r²SCAN run on Au1 K1 S2 (Pmmm) finished: calculated band gap E_g = 0.46 eV
DD-r²SCANH run on MgCdZnSe2S (C2) finished: calculated band gap E_g = 3.13 eV
DD-RSH-CAM run on Ca2GeO4 (Pbam), on the lattice of Ca2SnO4 finished: calculated band gap E_g = 5.55 eV
HSE run on Bi1 Br6 K1 Na2 (R3) finished: calculated band gap E_g = 4.52 eV
LDA+SOC run on L10 NiFe (P4/mmm), +1% biaxial strain in the (110) plane finished: calculated band gap E_g = 0.00 eV
r²SCAN+D3(BJ)-ATM run on K1 S2 Y1 (R-3m), (11-20)-plane biaxial strain: +2% finished: calculated band gap E_g = 2.68 eV [experimental value: K1 S2 Y1 (R-3m): band gap 4.01 eV (doped, band edge in photoluminescence excitation)]
HISS run on perovskite KZnF3, at p = 15 GPa finished: calculated band gap E_g = 7.92 eV
HSE run on Hf10PbSi (C2/m) finished: calculated band gap E_g = 0.00 eV
DD-RSH-CAM run on Cs1 La1 O6 Ti2 (C2/m) finished: calculated band gap E_g = 6.81 eV
r²SCAN+D3(BJ) run on Pt4NbV3 (I4/mmm) finished: calculated band gap E_g = 0.00 eV
GW (G₀W₀@r²SCAN) run on Cd2 Mg1 Pb1 Se6 Zn2 (Cm) finished: calculated band gap E_g = 2.53 eV
HISS run on Ba3 Mn2 O5 (Immm), in the unit cell of Ba3Cu2O5 finished: calculated band gap E_g = 0.00 eV
PBEsol+DMFT run on Cd1 Co1 S2 (P-4m2) (remark: not the ground state) finished: calculated band gap E_g = 1.64 eV
GGA-PBEsol run on delta-YH2 (Fm-3m) finished: calculated band gap E_g = 0.00 eV
evGW0@r²SCAN run on Al1 Cl6 Cs2 Li1 (Fm-3m) finished: calculated band gap E_g = 7.18 eV
HSE run on Ge2 N2 O1 (Cmc21), +3% strain applied along the [010] axis finished: calculated band gap E_g = 4.39 eV